Calculations on PbTiO3 in Pm-3m (at 5 GPa) with GGA-PBE yield a Poisson's ratio (Voigt–Reuss–Hill average) of 0.280, a speed of sound (longitudinal, polycrystalline) of 6.317 km/s, a shear sound speed (polycrystalline) of 3.493 km/s and a Debye temperature (elastic) of 502.7 K. As measured, PbTiO3 (tetragonal perovskite, P4mm) at ambient pressure has a Poisson's ratio of 0.2. As measured, PbTiO3 (P4mm) at ambient pressure has a Debye temperature of 337 K (polycrystal, calorimetric, specific heat).

With GGA-PBEsol, we obtain for cubic Laves phase ThOs2 a Poisson's ratio (Voigt–Reuss–Hill average) of 0.432, a speed of sound (longitudinal, polycrystalline) of 3.874 km/s, a shear sound speed (polycrystalline) of 1.337 km/s and a Debye temperature (elastic) of 170.9 K.

Calculations on rock-salt TiC in Fm-3m with LDA yield a Poisson's ratio (Voigt–Reuss–Hill average) of 0.219, a speed of sound (longitudinal, polycrystalline) of 10.34 km/s, a shear sound speed (polycrystalline) of 6.199 km/s and a Debye temperature (elastic) of 957.4 K. Experimentally, it has a Poisson's ratio of 0.19 (ceramic, 298 K, hot-pressed, pulse echo overlap), a longitudinal speed of sound of 10.03 km/s (298 K), a transverse speed of sound of 6.1 km/s (ceramic, 96% dense, pulse-echo ultrasonic) and a Debye temperature of 923 K.

Calculations on epsilon-FeSi with GGA-PBE yield a Poisson's ratio (Voigt–Reuss–Hill average) of 0.236, a speed of sound (longitudinal, polycrystalline) of 7.988 km/s, a shear sound speed (polycrystalline) of 4.693 km/s and a Debye temperature (elastic) of 696.4 K. Experiment gives it a Debye temperature of 680 K (B20, from elastic constants).

Calculations on BaCaTi2O6 in Fm-3m with GGA-PBE yield a Poisson's ratio (Voigt–Reuss–Hill average) of 0.239, a speed of sound (longitudinal, polycrystalline) of 7.936 km/s, a shear sound speed (polycrystalline) of 4.645 km/s and a Debye temperature (elastic) of 661.4 K.

With GGA-PBEsol, we obtain for Ca2RuH6 in Fm-3m a Poisson's ratio (Voigt–Reuss–Hill average) of 0.211, a speed of sound (longitudinal, polycrystalline) of 5.906 km/s, a shear sound speed (polycrystalline) of 3.573 km/s and a Debye temperature (elastic) of 545.1 K.

Calculations on rock-salt BaS in Fm-3m with GGA-PBEsol yield a Poisson's ratio (Voigt–Reuss–Hill average) of 0.260, a speed of sound (longitudinal, polycrystalline) of 4.354 km/s, a shear sound speed (polycrystalline) of 2.480 km/s and a Debye temperature (elastic) of 258.2 K.

With LDA, we obtain for half-Heusler YPtSb a Poisson's ratio (Voigt–Reuss–Hill average) of 0.296, a speed of sound (longitudinal, polycrystalline) of 4.385 km/s, a shear sound speed (polycrystalline) of 2.362 km/s and a Debye temperature (elastic) of 277.7 K. Experiment gives it a longitudinal speed of sound of 4.409 km/s (polycrystal, 92.4% dense, ultrasonic pulse echo), a transverse speed of sound of 2.512 km/s (polycrystal, 92.4% dense, ultrasonic pulse echo) and a Debye temperature of 283 K (polycrystal, 92.4% dense, from elastic constants, from ultrasonic pulse-echo speeds of sound).

With WC, we obtain for cubic perovskite KZnF3 a Poisson's ratio (Voigt–Reuss–Hill average) of 0.302, a speed of sound (longitudinal, polycrystalline) of 5.635 km/s, a shear sound speed (polycrystalline) of 2.998 km/s and a Debye temperature (elastic) of 420.5 K. Measurements on KZnF3 (Pm-3m) find a Poisson's ratio of 0.289 (perovskite, 295 K, Hill average of measured single-crystal constants, ultrasonic pulse), a longitudinal speed of sound of 5.733 km/s (cubic perovskite, 295 K, isotropic Hill average of measured single-crystal elastic constants, ultrasonic pulse), a transverse speed of sound of 3.121 km/s (cubic perovskite, 295 K, isotropic Hill average of measured single-crystal elastic constants, ultrasonic pulse) and a Debye temperature of 438 K (295 K, from elastic constants, VRH average of room-temperature elastic constants of Rousseau et al.).

With r²SCAN, we obtain for BaCaNb2O6 in Fm-3m a Poisson's ratio (Voigt–Reuss–Hill average) of 0.300, a speed of sound (longitudinal, polycrystalline) of 7.293 km/s, a shear sound speed (polycrystalline) of 3.895 km/s and a Debye temperature (elastic) of 546.7 K.

With LDA, we obtain for L12 TiPd3 a Poisson's ratio (Voigt–Reuss–Hill average) of 0.297, a speed of sound (longitudinal, polycrystalline) of 5.869 km/s, a shear sound speed (polycrystalline) of 3.153 km/s and a Debye temperature (elastic) of 433.7 K.

With GGA-PBEsol, we obtain for half-Heusler TbNiSb in F-43m a Poisson's ratio (Voigt–Reuss–Hill average) of 0.256, a speed of sound (longitudinal, polycrystalline) of 4.380 km/s, a shear sound speed (polycrystalline) of 2.510 km/s and a Debye temperature (elastic) of 302.9 K.

With GGA-PBE, we obtain for ZrVF6 in Fm-3m a Poisson's ratio (Voigt–Reuss–Hill average) of 0.312.

Calculations on cubic Laves phase HfZn2 with GGA-PBEsol yield a Poisson's ratio (Voigt–Reuss–Hill average) of 0.282, a speed of sound (longitudinal, polycrystalline) of 4.393 km/s, a shear sound speed (polycrystalline) of 2.422 km/s and a Debye temperature (elastic) of 320.5 K. As measured, HfZn2 (Fd-3m) has a Debye temperature of 289 K (calorimetric, low-temperature thermal measurement).

With PBE+D3, we obtain for cubic Mg2Si a Poisson's ratio (Voigt–Reuss–Hill average) of 0.171, a speed of sound (longitudinal, polycrystalline) of 7.667 km/s, a shear sound speed (polycrystalline) of 4.830 km/s and a Debye temperature (elastic) of 576.7 K. Experimentally, it has a Poisson's ratio of 0.18 and a Debye temperature of 578 K (from elastic constants, from measured elastic constants).

With GGA-PBEsol, we obtain for B2 MgY in Pm-3m (started as CsCl type) a Poisson's ratio (Voigt–Reuss–Hill average) of 0.292.